- cubic ZrPbO3: DFT-LDA cell volume per atom 13.9 A^3/atom [measured: ZrPbO3 (Pbam): volume = 14.25 Å³/atom (300 K, diffraction)]
- LaRu4P12 [Im-3], -0.5% biaxial strain in the (001) plane: optB88-vdW cell volume per atom 15.9 A^3/atom
- SnSSe, sheet: GGA-PBE theoretical minimum direct band gap 1.360 eV
- ScGaO3 [Cm]: GGA-PBEsol mean first-shell distance at the Sc site 2.043 Å
- MoTaCSi [R3m]: GGA-PBEsol mean density of states in a window of roughly ±0.2 eV centred on E_F 0.784 states/eV per atom, mean Fermi velocity ⟨v_F⟩ 3.853 10⁵ m/s
- NiSi [Pmmn]: GGA-PBEsol lowest q = 0 optical phonon frequency ν_opt (minus sign if imaginary) 180.8 cm^-1
- Ta3TiSi8 [C222], -1.2% uniaxial strain along [010]: DFT-LDA mean density of states in a window of roughly ±0.4 eV centred on E_F 0.305 states/eV per atom
- MoWS4 [R3m], [11-20] axis strained uniaxially by +3%: r2SCAN+rVV10 electron band mass 0.64 m_0
- PbZnY [Imma]: GGA-PBE formation energy -0.25 eV atom⁻¹
- Zr3HfS2Se6 [Pm]: PBE+D3(BJ) cell volume per atom 23.7 A^3/atom
- Bi6Se2Te7 [C2/m]: r2SCAN+rVV10 electron band mass 0.13 m_0
- Al2SeS [P-6m2]: GW (G0W0@PBEsol) theoretical E_gap 2.15 eV
- ZnFe5O8 [F-43m], [111] axis strained uniaxially by -0.5%: GGA-PBEsol (remark: not the ground state) theoretical E_gap 0.00 eV
- FeAgBaAs2 [F222]: RPBE (remark: doubtful: it includes the strain energy of another functional's geometry) formation energy -0.48 eV atom⁻¹
- NiPtLaSi2 [I4mm]: DFT-LDA mean density of states in a window of roughly ±0.2 eV centred on E_F 0.432 states/eV per atom
- Ga3AlP4 [P3m1]: GFN1-xTB (tight binding) cell volume per atom 22.2 A^3/atom